GdP in Fm-3m / r2SCAN meta-GGA / logarithmic volume derivative of the magnetic moment 0.01 / bulk modulus 85.0 GPa
C16H28CoN10O10 in P-1 / r2SCAN+rVV10 / N 2p orbital occupancy per atom 3.0 / occupied N 2p band center relative to the valence band maximum -5.61 eV / H 1s orbital occupancy per atom 0.5 / occupied H 1s band center relative to the valence band maximum -7.85 eV
La3Pd7Ge4 in C2/m / r2SCAN meta-GGA / imaginary dielectric function ε2 (interband only) at 3 eV 12 / imaginary dielectric function ε2 (interband only) at 5 eV 7.1
V2PtGa in P4/mmm / r2SCAN meta-GGA / net magnetization 0.00 μB per atom
FeNiGa in P3m1 / r2SCAN meta-GGA / Ga 4p orbital occupancy per atom 2.6 / normalized first moment of the occupied Ga 4p projected density of states about EF -4.29 eV
Y3Au4Ge2Si2 in Immm / r2SCAN meta-GGA / ΔEf -0.75 eV atom⁻¹
CeFeGe3 in I4mm / r2SCAN meta-GGA / Ce 5d PDOS at EF (states/eV/Ce atom) 0.23 / Ce 4f PDOS at EF (states/eV/Ce atom) 0.64 / Fe 3d PDOS at EF (states/eV/Fe atom) 0.88 / Ge 4s PDOS at EF (states/eV/Ge atom) 0.035 / Ge 4p PDOS at EF (states/eV/Ge atom) 0.17
clinoatacamite (Cu2(OH)3Cl) / r2SCAN+U / atomic volume 10.5 Å³ per atom [lab value: volume 10.53 Å³/atom (294 K, diffraction)]
BaAu2Te2S6 in P-1 / r2SCAN+rVV10 / effective mass mn* for electrons 20° away from [1−10] 0.95 m0 / effective mass mn* for electrons 17° away from [111] 1.8 m0 / effective mass mn* for electrons 14° away from [110] 2.9 m0
BiTiAsO5 in P-1 / r2SCAN+rVV10 / size of the Ti NMR quadrupolar coupling CQ 32.2 MHz / frequency of the uppermost Ti NQR line 6.85 MHz / As-site Vzz -24.9 ×10²¹ V/m² / asymmetry parameter η of the As EFG tensor 0.11 / size of the As NMR quadrupolar coupling CQ 187 MHz / frequency of the uppermost As NQR line 93.7 MHz
TlLaP2S6 in P21/c / HSE06 hybrid DFT / calculated minimum direct band gap 3.56 eV / calculated electronic band gap Eg with SOC included 3.45 eV / calculated minimum direct band gap with spin-orbit coupling 3.53 eV
alpha-Zn3P2 / r2SCAN meta-GGA / average QTAIM charge of Zn 0.69 e / average QTAIM charge of P -1.03 e